{"compound": "InGaTe5", "space_group": "I-4", "system": "temperature: 300", "method": "Boltzmann equation in r²SCAN", "mean κ_lat at T = 300 K obtained by solving the phonon Boltzmann equation with r2SCAN force constants [W m⁻¹ K⁻¹]": 2.01, "worst-direction phonon thermal conductivity kph at 300 K (Boltzmann transport, r2SCAN) [W m⁻¹ K⁻¹]": 1.64, "κph anisotropy ratio (max/min, 300 K, r2SCAN-BTE)": 1.68, "average relative linewidth ⟨Γ/ω⟩ at 300 K from the r2SCAN phonon Boltzmann equation [%]": 1.64, "off-diagonal share of the lattice thermal conductivity at 300 K from r2SCAN Boltzmann transport [%]": 2.34}
{"compound": "Lu6Cr3Th11O40", "space_group": "P-42m", "system": "temperature: 300", "method": "Boltzmann equation in r²SCAN", "mean κ_lat at T = 300 K obtained by solving the phonon Boltzmann equation with r2SCAN force constants [W m⁻¹ K⁻¹]": 6.33, "r2SCAN average phonon linewidth-to-frequency ratio at 300 K [%]": 2.6, "off-diagonal share of the lattice thermal conductivity at 300 K from r2SCAN Boltzmann transport [%]": 16.75}
{"compound": "Au2SbAsTe2", "space_group": "Cc", "system": "temperature: 300", "method": "Boltzmann equation in r²SCAN+rVV10", "mean κ_lat at T = 300 K obtained by solving the phonon Boltzmann equation with r2SCAN force constants [W m⁻¹ K⁻¹]": 2.69, "worst-direction phonon thermal conductivity kph at 300 K (Boltzmann transport, r2SCAN) [W m⁻¹ K⁻¹]": 1.48, "κph anisotropy ratio (max/min, 300 K, r2SCAN-BTE)": 2.41, "average relative linewidth ⟨Γ/ω⟩ at 300 K from the r2SCAN phonon Boltzmann equation [%]": 1.09, "off-diagonal share of the lattice thermal conductivity at 300 K from r2SCAN Boltzmann transport [%]": 2.06}
{"compound": "SnS", "space_group": "P213", "system": "temperature: 300", "method": "Boltzmann equation in r²SCAN+rVV10", "mean κ_lat at T = 300 K obtained by solving the phonon Boltzmann equation with r2SCAN force constants [W m⁻¹ K⁻¹]": 0.99, "worst-direction phonon thermal conductivity kph at 300 K (Boltzmann transport, r2SCAN) [W m⁻¹ K⁻¹]": 0.99, "κph anisotropy ratio (max/min, 300 K, r2SCAN-BTE)": 1.00, "average relative linewidth ⟨Γ/ω⟩ at 300 K from the r2SCAN phonon Boltzmann equation [%]": 2.53, "off-diagonal share of the lattice thermal conductivity at 300 K from r2SCAN Boltzmann transport [%]": 16.50, "expt.": "SnS (Pnma): thermal conductivity = 2.42 W/(m K) (single crystal, 300 K, light flash and DSC)"}
{"compound": "Hf3N4", "space_group": "Cmcm", "system": "temperature: 300", "method": "Boltzmann equation in r²SCAN", "mean κ_lat at T = 300 K obtained by solving the phonon Boltzmann equation with r2SCAN force constants [W m⁻¹ K⁻¹]": 10.55, "lattice thermal conductivity along the least conductive direction at 300 K (r2SCAN) [W m⁻¹ K⁻¹]": 7.00, "κL,max/κL,min (r2SCAN, 300 K)": 2.4, "r2SCAN average phonon linewidth-to-frequency ratio at 300 K [%]": 2.0, "off-diagonal share of the lattice thermal conductivity at 300 K from r2SCAN Boltzmann transport [%]": 4.74}
{"compound": "Ru2ZnIn4Sn", "space_group": "P42/m", "system": "temperature: 300", "method": "Boltzmann equation in r²SCAN", "mean κ_lat at T = 300 K obtained by solving the phonon Boltzmann equation with r2SCAN force constants [W m⁻¹ K⁻¹]": 3.49, "worst-direction phonon thermal conductivity kph at 300 K (Boltzmann transport, r2SCAN) [W m⁻¹ K⁻¹]": 3.12, "κph anisotropy ratio (max/min, 300 K, r2SCAN-BTE)": 1.18, "average relative linewidth ⟨Γ/ω⟩ at 300 K from the r2SCAN phonon Boltzmann equation [%]": 1.26, "off-diagonal share of the lattice thermal conductivity at 300 K from r2SCAN Boltzmann transport [%]": 5.77}
{"compound": "Na6Cd9TiSn2O18", "space_group": "C2", "system": "temperature: 300", "method": "Boltzmann equation in r²SCAN", "mean κ_lat at T = 300 K obtained by solving the phonon Boltzmann equation with r2SCAN force constants [W m⁻¹ K⁻¹]": 1.83, "worst-direction phonon thermal conductivity kph at 300 K (Boltzmann transport, r2SCAN) [W m⁻¹ K⁻¹]": 1.35, "κph anisotropy ratio (max/min, 300 K, r2SCAN-BTE)": 1.59, "average relative linewidth ⟨Γ/ω⟩ at 300 K from the r2SCAN phonon Boltzmann equation [%]": 3.96, "off-diagonal share of the lattice thermal conductivity at 300 K from r2SCAN Boltzmann transport [%]": 31.83}
{"compound": "MgAl2SiO6", "space_group": "R3", "system": "temperature: 300, grain: 20", "method": "Boltzmann equation in r²SCAN", "mean κ_lat at T = 300 K obtained by solving the phonon Boltzmann equation with r2SCAN force constants [W m⁻¹ K⁻¹]": 24.20, "worst-direction phonon thermal conductivity kph at 300 K (Boltzmann transport, r2SCAN) [W m⁻¹ K⁻¹]": 22.94, "κph anisotropy ratio (max/min, 300 K, r2SCAN-BTE)": 1.08, "average relative linewidth ⟨Γ/ω⟩ at 300 K from the r2SCAN phonon Boltzmann equation [%]": 0.87, "off-diagonal share of the lattice thermal conductivity at 300 K from r2SCAN Boltzmann transport [%]": 1.94, "direction-averaged κL (r2SCAN, 300 K, 20 nm grains) [W m⁻¹ K⁻¹]": 8.5}
{"compound": "ZnWN2", "space_group": "P3m1", "system": "temperature: 300", "method": "Boltzmann equation in r²SCAN", "remark": "without scattering by electrons", "mean κ_lat at T = 300 K obtained by solving the phonon Boltzmann equation with r2SCAN force constants [W m⁻¹ K⁻¹]": 20.22, "lattice thermal conductivity along the least conductive direction at 300 K (r2SCAN) [W m⁻¹ K⁻¹]": 9.77, "κL,max/κL,min (r2SCAN, 300 K)": 2.6}
{"compound": "MgAl2SiN4", "space_group": "Pmn21", "system": "temperature: 300", "method": "Boltzmann equation in r²SCAN+rVV10", "mean κ_lat at T = 300 K obtained by solving the phonon Boltzmann equation with r2SCAN force constants [W m⁻¹ K⁻¹]": 105.70, "minimum over directions of the lattice thermal conductivity (LTC) at 300 K using r²SCAN with a dispersion correction [W m⁻¹ K⁻¹]": 101.70, "κph anisotropy ratio (max/min, 300 K, r2SCAN-BTE)": 1.08, "average relative linewidth ⟨Γ/ω⟩ at 300 K from the r2SCAN phonon Boltzmann equation [%]": 0.28, "off-diagonal share of the lattice thermal conductivity at 300 K from r2SCAN Boltzmann transport [%]": 0.27}
{"compound": "YSi3O2", "space_group": "P-3m1", "system": "temperature: 300", "method": "Boltzmann equation in r²SCAN", "mean κ_lat at T = 300 K obtained by solving the phonon Boltzmann equation with r2SCAN force constants [W m⁻¹ K⁻¹]": 10.23, "lattice thermal conductivity along the least conductive direction at 300 K (r2SCAN) [W m⁻¹ K⁻¹]": 4.99, "κL,max/κL,min (r2SCAN, 300 K)": 2.6, "r2SCAN average phonon linewidth-to-frequency ratio at 300 K [%]": 1.5, "off-diagonal share of the lattice thermal conductivity at 300 K from r2SCAN Boltzmann transport [%]": 2.67}
{"compound": "BaCa2Ge3O9", "space_group": "P-1", "system": "temperature: 300", "method": "Boltzmann equation in r²SCAN", "mean κ_lat at T = 300 K obtained by solving the phonon Boltzmann equation with r2SCAN force constants [W m⁻¹ K⁻¹]": 2.26, "worst-direction phonon thermal conductivity kph at 300 K (Boltzmann transport, r2SCAN) [W m⁻¹ K⁻¹]": 1.98, "κph anisotropy ratio (max/min, 300 K, r2SCAN-BTE)": 1.30, "r2SCAN average phonon linewidth-to-frequency ratio at 300 K [%]": 2.2, "off-diagonal share of the lattice thermal conductivity at 300 K from r2SCAN Boltzmann transport [%]": 18.37}
{"compound": "Li2Ta2TeSe3", "space_group": "P3m1", "system": "temperature: 300", "method": "Boltzmann equation in r²SCAN", "mean κ_lat at T = 300 K obtained by solving the phonon Boltzmann equation with r2SCAN force constants [W m⁻¹ K⁻¹]": 5.95, "lattice thermal conductivity along the least conductive direction at 300 K (r2SCAN) [W m⁻¹ K⁻¹]": 1.31, "κL,max/κL,min (r2SCAN, 300 K)": 6.3, "r2SCAN average phonon linewidth-to-frequency ratio at 300 K [%]": 2.5, "off-diagonal share of the lattice thermal conductivity at 300 K from r2SCAN Boltzmann transport [%]": 1.29}
{"compound": "AgCuZn2Au2Si2Te8", "space_group": "P2", "method": "Boltzmann equation in r²SCAN", "mean κ_lat at T = 300 K obtained by solving the phonon Boltzmann equation with r2SCAN force constants [W m⁻¹ K⁻¹]": 0.36, "worst-direction phonon thermal conductivity kph at 300 K (Boltzmann transport, r2SCAN) [W m⁻¹ K⁻¹]": 0.31, "κph anisotropy ratio (max/min, 300 K, r2SCAN-BTE)": 1.34, "average relative linewidth ⟨Γ/ω⟩ at 300 K from the r2SCAN phonon Boltzmann equation [%]": 6.62, "off-diagonal share of the lattice thermal conductivity at 300 K from r2SCAN Boltzmann transport [%]": 36.98}
{"compound": "Ag2MgAl2Se5", "space_group": "P21", "system": "temperature: 300", "method": "Boltzmann equation in r²SCAN+rVV10", "mean κ_lat at T = 300 K obtained by solving the phonon Boltzmann equation with r2SCAN force constants [W m⁻¹ K⁻¹]": 0.44, "worst-direction phonon thermal conductivity kph at 300 K (Boltzmann transport, r2SCAN) [W m⁻¹ K⁻¹]": 0.37, "κph anisotropy ratio (max/min, 300 K, r2SCAN-BTE)": 1.32, "mode-averaged phonon linewidth normalized by frequency at 300 K in r2SCAN with van der Waals corrections [%]": 4.9, "wave-like tunneling fraction of the lattice thermal conductivity at 300 K from r2SCAN with van der Waals corrections [%]": 47}
{"compound": "LaMo3O6", "space_group": "P-1", "system": "temperature: 300", "method": "Boltzmann equation in r²SCAN", "mean κ_lat at T = 300 K obtained by solving the phonon Boltzmann equation with r2SCAN force constants [W m⁻¹ K⁻¹]": 10.91, "worst-direction phonon thermal conductivity kph at 300 K (Boltzmann transport, r2SCAN) [W m⁻¹ K⁻¹]": 7.08, "κph anisotropy ratio (max/min, 300 K, r2SCAN-BTE)": 1.82, "average relative linewidth ⟨Γ/ω⟩ at 300 K from the r2SCAN phonon Boltzmann equation [%]": 0.64}
{"compound": "Ag2MgSnTe4", "space_group": "I-4", "system": "temperature: 300", "method": "Boltzmann equation in r²SCAN", "mean κ_lat at T = 300 K obtained by solving the phonon Boltzmann equation with r2SCAN force constants [W m⁻¹ K⁻¹]": 1.25, "worst-direction phonon thermal conductivity kph at 300 K (Boltzmann transport, r2SCAN) [W m⁻¹ K⁻¹]": 1.23, "κph anisotropy ratio (max/min, 300 K, r2SCAN-BTE)": 1.02, "r2SCAN average phonon linewidth-to-frequency ratio at 300 K [%]": 4.3, "off-diagonal share of the lattice thermal conductivity at 300 K from r2SCAN Boltzmann transport [%]": 5.75}
{"compound": "WSi2As2P2", "space_group": "R3m", "system": "temperature: 300", "method": "Boltzmann equation in r²SCAN+rVV10", "mean κ_lat at T = 300 K obtained by solving the phonon Boltzmann equation with r2SCAN force constants [W m⁻¹ K⁻¹]": 76.67, "worst-direction phonon thermal conductivity kph at 300 K (Boltzmann transport, r2SCAN) [W m⁻¹ K⁻¹]": 5.38, "ratio of the largest to the smallest principal lattice thermal conductivity at 300 K in r2SCAN with van der Waals interactions": 20.9, "mode-averaged phonon linewidth normalized by frequency at 300 K in r2SCAN with van der Waals corrections [%]": 0.2, "off-diagonal share of the lattice thermal conductivity at 300 K from r2SCAN Boltzmann transport [%]": 0.06}
{"compound": "ordered Ge0.5Si0.5As", "space_group": "R3m", "system": "temperature: 300", "method": "Boltzmann equation in r²SCAN+D4", "mean κ_lat at T = 300 K obtained by solving the phonon Boltzmann equation with r2SCAN force constants [W m⁻¹ K⁻¹]": 42.07, "minimum over directions of the lattice thermal conductivity (LTC) at 300 K using r²SCAN with a dispersion correction [W m⁻¹ K⁻¹]": 3.23, "κph anisotropy ratio (max/min, 300 K, r2SCAN-BTE)": 19.03, "mode-averaged phonon linewidth normalized by frequency at 300 K in r2SCAN with van der Waals corrections [%]": 0.3, "off-diagonal share of the lattice thermal conductivity at 300 K from r2SCAN Boltzmann transport [%]": 0.06}
{"compound": "delafossite LaCuO2", "system": "temperature: 300", "method": "Boltzmann equation in r²SCAN", "mean κ_lat at T = 300 K obtained by solving the phonon Boltzmann equation with r2SCAN force constants [W m⁻¹ K⁻¹]": 15.10, "worst-direction phonon thermal conductivity kph at 300 K (Boltzmann transport, r2SCAN) [W m⁻¹ K⁻¹]": 12.51, "κph anisotropy ratio (max/min, 300 K, r2SCAN-BTE)": 1.62, "average relative linewidth ⟨Γ/ω⟩ at 300 K from the r2SCAN phonon Boltzmann equation [%]": 2.58, "off-diagonal share of the lattice thermal conductivity at 300 K from r2SCAN Boltzmann transport [%]": 0.98}
{"compound": "BaCaCd2Sn2P4", "space_group": "R3m", "system": "temperature: 300", "method": "Boltzmann equation in r²SCAN+rVV10", "mean κ_lat at T = 300 K obtained by solving the phonon Boltzmann equation with r2SCAN force constants [W m⁻¹ K⁻¹]": 2.73, "worst-direction phonon thermal conductivity kph at 300 K (Boltzmann transport, r2SCAN) [W m⁻¹ K⁻¹]": 1.74, "κph anisotropy ratio (max/min, 300 K, r2SCAN-BTE)": 1.86, "average relative linewidth ⟨Γ/ω⟩ at 300 K from the r2SCAN phonon Boltzmann equation [%]": 1.70, "off-diagonal share of the lattice thermal conductivity at 300 K from r2SCAN Boltzmann transport [%]": 4.21}
{"compound": "AgCuMgGeTe4", "space_group": "I-4", "system": "temperature: 300", "method": "Boltzmann equation in r²SCAN+rVV10", "mean κ_lat at T = 300 K obtained by solving the phonon Boltzmann equation with r2SCAN force constants [W m⁻¹ K⁻¹]": 2.32, "worst-direction phonon thermal conductivity kph at 300 K (Boltzmann transport, r2SCAN) [W m⁻¹ K⁻¹]": 2.29, "κph anisotropy ratio (max/min, 300 K, r2SCAN-BTE)": 1.02, "average relative linewidth ⟨Γ/ω⟩ at 300 K from the r2SCAN phonon Boltzmann equation [%]": 2.39, "off-diagonal share of the lattice thermal conductivity at 300 K from r2SCAN Boltzmann transport [%]": 2.99}
{"compound": "Ag2MgGeTe4", "space_group": "I-42m", "system": "temperature: 300", "method": "Boltzmann equation in r²SCAN+rVV10", "mean κ_lat at T = 300 K obtained by solving the phonon Boltzmann equation with r2SCAN force constants [W m⁻¹ K⁻¹]": 0.90, "worst-direction phonon thermal conductivity kph at 300 K (Boltzmann transport, r2SCAN) [W m⁻¹ K⁻¹]": 0.68, "κph anisotropy ratio (max/min, 300 K, r2SCAN-BTE)": 1.47, "average relative linewidth ⟨Γ/ω⟩ at 300 K from the r2SCAN phonon Boltzmann equation [%]": 4.79, "off-diagonal share of the lattice thermal conductivity at 300 K from r2SCAN Boltzmann transport [%]": 11.94}
{"compound": "Ga3Al5O12", "space_group": "Pm", "system": "temperature: 300", "method": "Boltzmann equation in r²SCAN", "mean κ_lat at T = 300 K obtained by solving the phonon Boltzmann equation with r2SCAN force constants [W m⁻¹ K⁻¹]": 21.51, "lattice thermal conductivity along the least conductive direction at 300 K (r2SCAN) [W m⁻¹ K⁻¹]": 13.7, "κph anisotropy ratio (max/min, 300 K, r2SCAN-BTE)": 2.33, "average relative linewidth ⟨Γ/ω⟩ at 300 K from the r2SCAN phonon Boltzmann equation [%]": 0.88, "off-diagonal share of the lattice thermal conductivity at 300 K from r2SCAN Boltzmann transport [%]": 2.20}